Simulation summary

BaAgAu₂Zn (space group I4̄m2, #119) | r2SCAN | atomic volume 24 Å³ per atom
ordered In₀.₇₅Al₀.₂₅Sb (space group P4̄m2, #115) | PBEsol | ΔHf -0.1 eV/atom
rutile SnO₂ (space group P4₂/mnm, #136), -0.75% (100) biaxial strain | WC | atomic volume 12 Å³ per atom; vs expt.: unstrained SnO2 (P42/mnm): volume 11.92 Å³/atom (diffraction)
In₂B₂PSbAs₂ (space group Pm, #6) | r²SCAN+SOC | atomic volume 21 Å³ per atom